Q: What does rev-vdW-DF2 give for rhodium silicide (RhSi) [P2_1/c]?
A: The a is 4.598 Å, the length of lattice vector b is 4.585 Å, the unit-cell edge length c is 5.597 Å and the crystallographic angle β is 115.28 deg.
In the lab, it shows a = 4.589, b = 4.573, c = 5.524 Å (powder, on the paper's own axes).

Task: estimate the revPBE+D3 result for Be2BO4H [Pbca].
Answer: a 4.451 Å, length of lattice vector b 9.715 Å and unit-cell edge length c 12.074 Å
Experimentally, it has a = 4.436, b = 9.654, c = 12.347 Å (diffraction, on the paper's own axes).